Computed values

WCl6 (space group R-3)
functional: RPBE
remark: it relaxed far from the starting structure
cell parameter a: 7.509 angstrom
length of lattice vector c: 19.245 angstrom
experiment: a = 6.1, c = 16.71 Å (α)

laurite (ruthenium disulfide)
functional: r2SCAN+rVV10
heat of formation: -0.7 eV per atom
experiment: formation enthalpy -205.9 kJ/mol, or -0.7113 eV/atom (cubic, 298 K)

spinel cobalt chromite (space group Fd3̄m)
functional: r2SCAN+D4
cell parameter a: 8.292 angstrom
experiment: a = 8.332 Å (spinel, X-ray diffraction)

bismuth zinc oxyborate (space group Pba2)
functional: r2SCAN0
remark: of the electrons alone, at long wavelengths
refractive index n: 1.97
birefringence: 0.0615

rutile (titanium dioxide)
functional: r2SCAN+D3
elastic stiffness constant C33: 523 GPa
elastic stiffness constant C44: 130 GPa
elastic stiffness constant C66: 243 GPa
experiment: C33 480 GPa, C44 124 GPa (rutile, 298 K), C66 194 GPa (rutile, single crystal, 293 K)

Ag₇P₃PbS₁₂ (space group P2₁/c)
functional: HSE06
remark: it relaxed far from the starting structure
heat of formation: -0.3 eV per atom

cubic zirconium tungstate (space group P2₁3)
functional: LAK
V/N: 18 Å³ per atom
experiment: volume 17.44 Å³/atom (diffraction)

3C-SiC (space group F-43m)
functional: r²SCAN
low-frequency dielectric constant: 10
experiment: static permittivity 10 (3C)

BaNd₂O₅Zn (space group I4/mcm)
functional: r2SCAN0
remark: 4f levels left out
calculated Eg: 5.6 eV

terbium tetraboride (space group P4/mbm)
functional: SCAN
G_iso: 152 GPa
effective isotropic Young modulus Y: 360 GPa
Poisson's ratio (polycrystalline average): 0.183
elastic stiffness constant C11: 470 GPa
elastic stiffness constant C12: 80.4 GPa
elastic stiffness constant C13: 36.3 GPa

B1 potassium hydride
functional: revPBE+D3
heat of formation: -0.3 eV per atom
experiment: formation enthalpy -57.7 kJ/mol (fcc)

Cu₂InMn (space group Fm3̄m)
functional: PBE0
heat of formation: -0.1 eV per atom